Calculated properties

formula	space group	theory	bulk elastic modulus [GPa]	expt.
Nb2RuCu	P4/mmm	PET-OMat-S (machine-learned potential)	189	-
trigonal MgSe3Zn2	No. 156	DFT (PBEsol)	58	-
rhombohedral AlB4N5	No. 160	GFN1-xTB (tight binding)	292	-
cubic perovskite BaMoO3	Pm-3m	CHGNet 0.3.0 (machine-learned potential)	116	-
monoclinic NbS4Sn	No. 10	PBE+D3(BJ)	39	-
cubic PbZrO3	Pm-3m	DFT (PBEsol)	173	PbZrO3 (orthorhombic (I), Pbam): bulk modulus = 154 GPa (K0' fixed at 4, Birch-Murnaghan fit, X-ray diffraction)
trigonal AlAsPTl	No. 156	DFT (PBEsol)	63	-
Pd	Fm-3m	DFT-LDA	226	bulk modulus = 195 GPa (corrected for zero-point effects)
rhombohedral Hf3N8Si3	No. 166	MACE-MPA-0 (machine-learned potential)	250	-
cubic AlMnNiTa	No. 216	SevenNet-0 (machine-learned potential)	192	-
orthorhombic LiO2Sc	No. 62	DFT (PBEsol)	98	-
PtSe	Fm-3m	DFT (r2SCAN)	146	-
cubic CdI8Na6	No. 225	DFT (PBEsol)	14	-
trigonal Cd2HgSTe2	No. 156	DFT (PBE)	39	-
GeSiO2S2	C2	DFT (PBEsol)	32	-
rock-salt SnTe	Fm-3m	DFT (PBEsol)	48	bulk modulus = 44.7 GPa (cubic, single crystal, 150 K, from single-crystal elastic constants)
cubic As4La3Pt3	No. 220	PET-MAD-S 1.6 (machine-learned potential)	92	-
Cd2SeTe	R3m	PET-OMat-S (machine-learned potential)	39	-
rhombohedral O6Sb2Sn	No. 146	SevenNet-l3i5 (machine-learned potential)	39	-
InAl5P6	Cm	PET-OMat-S (machine-learned potential)	78	-
rhombohedral CdMn2Ni4Si	No. 166	SevenNet-l3i5 (machine-learned potential)	112	-
B2 CoFe	-	EAM (force field)	188	bulk modulus = 188 GPa (300 K)
tetragonal BiCl6LiRb2	No. 123	PET-OMat-S (machine-learned potential)	17	-
B2 RuTi	Pm-3m	DFT (PBE)	215	-